Calculated properties

According to PBE, Mg7ZnO8 (space group #10) (+1.5% (010) biaxial strain) has a lowest optical phonon frequency at Γ (imaginary shown as negative) of 120.5 1/cm, a direction-averaged optical dielectric constant of 3.420 and a directionally averaged long-wavelength refractive index of 1.849. At the PBEsol level, B2 TiRu (space group Pm-3m) (at 10 GPa) shows a volume per atom of 14 Å^3/atom. Experiment gives TiRu (Pm-3m) at ambient pressure a volume of 14.42 Å³/atom (diffraction).